Computed values

Task: estimate the vdW-DF3-opt2 result for Ca4Al6WO16 [I-43m].
Answer: volume per atom 15.3 Å³/atom
Experimentally, Ca4Al6WO16 (I-43m) has a volume of 14.85 Å³/atom (diffraction).

Task: estimate the r2SCAN result for chalcopyrite CuAlS2 [I-42d].
Answer: volume per atom 18.4 Å³/atom
Measurements on it find a volume of 18.57 Å³/atom (diffraction).